First-principles data

We ran r²SCAN+rVV10 on Hf3S4Se2 (P3m1) and found that its theoretical band gap is 0.8 eV.
When the cobalt iridium silicide Co3IrSi4 (R3) is calculated with MACE-MPA-0 (machine-learned potential), the bulk modulus is 252 GPa.
We ran PBE+D3(BJ) on Nb2S5Se3W2 (P3m1) (remark: doubtful) and found that its density of states within about 0.4 eV of the Fermi level is 0.371 states/eV per atom.
We ran DFT (PBEsol) on N4Si2Zr (R3m) and found that its density is 4.654 g/cm³, its mean distance to the nearest neighbour is 1.858 Å, its lattice constant a is 5.724 Å, its lattice constant c is 15.35 Å and its mean distance from the Zr site to its first shell of neighbours is 2.110 Å.
When B2 BePd (Pm-3m) is calculated with DFT (PBE) (remark: doubtful), the mean Fermi velocity is 5.549 10⁵ m/s.
We ran DFT (PBE) on Ge2HfO8Si (C222) and found that its energy of formation is -2.2 eV/atom.
We ran PET-OMAD-S (machine-learned potential) on the magnesium zinc oxide MgZnO2 (P3m1) (-2.25% [11-20] uniaxial strain) and found that its energy relative to the unstrained cell is 2.295 meV/atom and its uniaxial stress, positive in tension is -2.804 GPa.
We ran DFT (PBEsol) on a nanosheet of MoSTe (remark: doubtful) and found that its electron affinity is 3.4 eV.
When the strontium hafnium zirconium oxide Sr2HfZrO6 (Fm-3m) is calculated with r2SCAN meta-GGA, the energy of formation is -3.7 eV/atom.
We ran PET-OMAD-S (machine-learned potential) on Sn2CdIn (Fm-3m) and found that its volume is 25 Å³/atom.
When Ba2BiTaO6 (R-3) (+0.8% biaxial strain in the (0001) plane) is calculated with r2SCAN meta-GGA, the energy relative to the unstrained cell is 1.479 meV/atom and the mean in-plane stress, positive in tension is 1.870 GPa.
We ran PBE0@PBE on GeSi3O8 (P3) (-2.4% biaxial strain in the (0001) plane) and found that its theoretical band gap is 7.5 eV.
When the magnesium zinc oxide Mg3Zn5O8 (Pm) (+1% [001] uniaxial strain) is calculated with DFT (PBEsol), the volume is 12 Å³/atom.
When the manganese ruthenium palladium nitride Mn6RuPdN2 (P4/mmm) (+1.5% (001) biaxial strain) is calculated with r2SCAN meta-GGA, the net moment is 2.0 μB/atom.
We ran SCAN on silicon(IV) oxide (P6_222) (+1.6% (11-20) biaxial strain) and found that its theoretical smallest direct gap is 6.107 eV. When unstrained SiO2 (P42/mnm) is measured, the optical gap is 8.75 eV (single crystal, 290 K, optical absorption threshold).
When the iron cobalt boride FeCoB (Ima2) (+1.5% (001) biaxial strain) is calculated with DFT (PBEsol), the volume is 9 Å³/atom.
We ran HSE06@PBE on stannic selenide (I-42d) (lattice parameters set to GeSe2 values) and found that its theoretical smallest direct gap is 1.882 eV. In experiments on unstrained SnSe2 (CdI2 type, P-3m1), the smallest direct gap is 1.62 eV (single crystal, 300 K, forbidden direct transitions, optical absorption edge).
We ran DFT (PBE) on MoSe2Te2W (P-6m2) and found that its theoretical smallest direct gap is 0.798 eV.
When cubic perovskite potassium trifluoronickelate (+1.5% (001) biaxial strain) is calculated with PBEsol+U (remark: not the ground state), the volume is 13 Å³/atom.
We ran HSE06+D3(BJ) on γ-copper monobromide (F-43m) and found that its theoretical smallest direct gap is 2.130 eV. When CuBr (F-43m) is measured, the band gap is 3.07 eV (zinc blende, 0 K, direct).
We ran SCAN on the cadmium magnesium zinc selenide CdMgZn2Se4 (P-42m) and found that its theoretical smallest direct gap is 1.690 eV.
When Al2CdSe2Te2 (C2) is calculated with SevenNet-0 (machine-learned potential), the energy of formation is -0.7 eV/atom.
When Se2Sn3Te (Immm) is calculated with HSE06 hybrid DFT (remark: doubtful: the step to a band edge, which was taken from another method's bands, may not hold here), the theoretical band gap is 0.0 eV.
When C2SiTa (Pmm2) is calculated with rev-vdW-DF2, the volume is 12 Å³/atom.